DFT results

| Crystal | Space group | System | Theory | Remark | Cell volume per atom [A^3/atom] | experiment |
|---|---|---|---|---|---|---|
| Ti3SrBa2O9 | Cmmm | +0.8% uniaxial strain parallel to [100] | SevenNet-l3i5 (machine-learned potential) | - | 12.9 | - |
| In2Cu3Li | P-3m1 | - | AM05 | - | 18.0 | - |
| Ge5C7 | P3m1 | - | rVV10 | - | 11.9 | - |
| Zn3Mn | P-6m2 | - | DFT (LDA) | not the ground state; doubtful | 12.1 | Zn3Mn (Pm-3m): volume = 14.38 Å³/atom (diffraction) |
| B2Nb2SO7 | Cm | (010) biaxial strain, ε = -2% | DFT-PBEsol | - | 9.7 | - |
| Al2YLaO6 | I-42m | -0.8% uniaxial strain parallel to [100] | DFT-PBE | - | 10.7 | - |
| GaInAs2 | Cm | - | DFT-PBE | - | 27.1 | - |
| AlInAsSb | P3m1 | - | DFT-PBEsol | - | 28.5 | - |
| Nb2TaSrO6 | Amm2 | - | DFT (LDA) | - | 12.2 | - |
| Ni3Fe2 | I4/mmm | - | MACE-MPA-0 (machine-learned potential) | - | 11.3 | - |
| NaBiS2 (sodium bismuth sulfide) | R-3m | +3% uniaxial strain parallel to [11-20] | DFT-r2SCAN | - | 24.2 | - |
| ZrTa2CN2 | Cm | - | DFT-PBE | - | 12.4 | - |